compound, space group, experimental value, method, volume [Å³ per atom]
ordered Sn0.125Si0.375Ge0.5, "P-43m, No. 215", -, PBE, 23.7
NbTaTiC3, "I4mm, No. 107", -, PET-MAD-S 1.6 (machine-learned potential), 10.9
SnHfSr2O6, "P4/m, No. 83", -, MACE-MPA-0+D3(BJ) (machine-learned potential), 13.6
SrBaZr2O6, P4/mmm, -, rigid-ion Morse (force field), 14.6
ordered W0.5Mo0.5S2, "Cmmm, No. 65", -, r2SCAN, 18.5
1T-HfSe2, P-3m1, -, r2SCAN+rVV10, 25.2
Mo, Im-3m, volume 15.57 Å³/atom (diffraction), PBE, 15.7
InCdBa3Sb4, "Cm, No. 8", -, RPBE, 37.6
In3ZrN4, "Pm-3m, No. 221", -, PBE, 13.2
SnSi5C6, "Pm, No. 6", -, GFN1-xTB (tight binding), 11.5
AlIn3, I4/mmm, -, PBE, 25.0
SnSSe, "P21/m, No. 11", -, r2SCAN+D3(BJ), 24.7